ZrSeS in #164
functional: r²SCAN
calculated bandgap energy: 0.3 eV
experiment: band gap 1.46 eV (single crystal, n-type, approximate)

NbScBa2O6 in #38, in the Sr2ScNbO6 lattice
functional: PBEsol
calculated bandgap energy: 1.0 eV

AlTaB4 in #47
functional: WC
calculated bandgap energy: 0.0 eV

SrCu2O2 in I41/amd
functional: LDA
calculated bandgap energy: 1.7 eV
experiment: band gap 3.3 eV

SnAl3Pd4 in #146
functional: r²SCAN
calculated bandgap energy: 0.0 eV

Al2YLuO6 in #123, external pressure of 3 GPa
functional: HSE06@PBE
calculated bandgap energy: 4.8 eV

InAs in P63/mmc
functional: revPBE
calculated bandgap energy: 0.0 eV
experiment: InAs (F-43m): band gap 0.41 eV (0 K, zero-temperature Varshni value quoted from the literature)

MoTaS2Te2 in #187, uniaxial strain ∥ [0001]: -1.6%
functional: vdW-DF-cx
calculated bandgap energy: 0.0 eV

Ge5Si3 in #156, uniaxial strain ∥ [1-100]: +3.6%
functional: PBE0
remark: doubtful: the step to a band edge, which was taken from another method's bands, may not hold here
calculated bandgap energy: 0.0 eV

ZnGeTi2O6 in #146
functional: HSE03
calculated bandgap energy: 2.2 eV

VS2 in P-3m1
functional: optB88-vdW
calculated bandgap energy: 0.0 eV

MoNbTa2P4 in #25
functional: PBEsol
calculated bandgap energy: 0.0 eV

InBPSb in #160, external pressure of 6 GPa
functional: PBEsol
calculated bandgap energy: 0.2 eV

tetradymite-type Sb2SeTe2 in R-3m, +1.6% biaxial strain in the (0001) plane, other dimensions held
functional: LDA
calculated bandgap energy: 0.0 eV
experiment: unstrained Sb2SeTe2 (R-3m): band gap 0.34 eV (296 K, optical transmission)

In2GaN3 in P3m1
functional: PBEsol+D3
calculated bandgap energy: 0.0 eV

Li2ClBr in #156, biaxially strained by +2% in the (0001) plane
functional: GW (G0W0 from PBEsol)
calculated bandgap energy: 7.8 eV